Calculated properties

PbCdSeTe [P3m1]
functional: PBEsol
volume: 35.1 Å³ per atom

VNO2Cl6 [Cmmm]
functional: rev-vdW-DF2
volume: 21.2 Å³ per atom

Pb4N2BrI [R-3m]
functional: MACE-MPA-0 (machine-learned potential)
volume: 26.0 Å³ per atom

C4H9NO2Se [P-1], at 1.5 gigapascals
functional: PET-OMat-S+D3(BJ) (machine-learned potential)
volume: 8.3 Å³ per atom

Rb2CaSe2O8 [R-3m]
functional: HSE06
volume: 16.0 Å³ per atom

barium tantalum oxide (BaTaO3) [Pm-3m]
functional: SevenNet-l3i5 (machine-learned potential)
volume: 14.1 Å³ per atom

manganese cobalt tin silicide (Mn4Co8Sn3Si) [R-3m]
functional: PET-OMat-S (machine-learned potential)
volume: 12.9 Å³ per atom

SrAl6Zn4 intermetallic [P-6m2]
functional: OFR2
volume: 17.6 Å³ per atom

Si9C7 [R3m]
functional: rev-vdW-DF2
volume: 11.7 Å³ per atom

Ga4NPAs2 [P-4m2]
functional: SCAN
volume: 18.8 Å³ per atom

cesium gold selenide (CsAuSe2) [P4/mbm], at 2 gigapascals
functional: MACE-MPA-0+D3(BJ) (machine-learned potential)
volume: 29.9 Å³ per atom

RuNi3Cu4 intermetallic [Cmm2]
functional: CHGNet 0.3.0 (machine-learned potential)
volume: 11.8 Å³ per atom

rock-salt SnSe [Fm-3m], +0.75% biaxial strain parallel to (111)
functional: rMS-RPBEl
volume: 27.6 Å³ per atom
expt.: unstrained SnSe (Fm-3m): volume = 27.27 Å³/atom (diffraction)

L21 Ni2CuSn, uniaxial [001] strain of +0.75%
functional: SevenNet-l3i5 (machine-learned potential)
volume: 13.3 Å³ per atom
expt.: unstrained Ni2CuSn (Fm-3m): volume = 13.05 Å³/atom (diffraction)

GaIn3N2Sb2 [Pm], uniaxial [001] strain of -1.2%
functional: MACE-MPA-0 (machine-learned potential)
remark: doubtful: it relaxed to a cell whose proportions differ from the given one's by over 8%
volume: 23.5 Å³ per atom

chalcopyrite CdGeAs2, at 1 gigapascals
functional: PBEsol
volume: 24.7 Å³ per atom

CO2 [Pa-3], at 0.5 GPa
functional: HSE06+D3
volume: 14.5 Å³ per atom
expt.: CO2 (Pa-3) at ambient pressure: volume = 14.82 Å³/atom (150 K, diffraction)

hafnium zirconium nitride (Hf3Zr3N2) [R32]
functional: PBEsol
volume: 17.3 Å³ per atom

NiPt6In [P4/mmm], -1% biaxial strain in the (100) plane
functional: MACE-MPA-0 (machine-learned potential)
volume: 15.5 Å³ per atom

ZrRhAgSn [F-43m]
functional: PBEsol
volume: 17.7 Å³ per atom

zirconium titanium platinum silicide (ZrTi2PtSi4) [Pm], -0.8% biaxial strain parallel to (001)
functional: PBEsol
volume: 15.4 Å³ per atom

Pt2Pb5 intermetallic [R-3m]
functional: r2SCAN
volume: 27.0 Å³ per atom

barium scandium aluminum oxide (BaScAl2O6) [R-3]
functional: MACE-MPA-0 (machine-learned potential)
volume: 15.0 Å³ per atom

Bi2InSbTe6 [Pm]
functional: r2SCAN+rVV10
volume: 33.5 Å³ per atom

barium palladium fluoride (BaPdF5) [Immm]
functional: r2SCAN
volume: 18.8 Å³ per atom

C6H14P4O4Te2 [P-1]
functional: rVV10
volume: 13.6 Å³ per atom

BaAl2TiO6 [R-3]
functional: r2SCAN
volume: 13.5 Å³ per atom

Zr2BiAs [R-3m]
functional: r2SCAN
volume: 23.3 Å³ per atom

rock-salt HgO [Fm-3m], started as I4/mmm
functional: r2SCAN
volume: 14.5 Å³ per atom
expt.: HgO (Imm2): volume = 16.13 Å³/atom (diffraction)

Al2WO6 [P-31m]
functional: PET-OMat-S+D3(BJ) (machine-learned potential)
volume: 9.5 Å³ per atom

triclinic CaGe2O5, at 6 gigapascals
functional: rigid-ion Morse (force field)
volume: 11.2 Å³ per atom
expt.: CaGe2O5 (P-1) at ambient pressure: volume = 11.35 Å³/atom (diffraction)

SrCa3SiGe [Pmc21]
functional: r2SCAN
volume: 29.2 Å³ per atom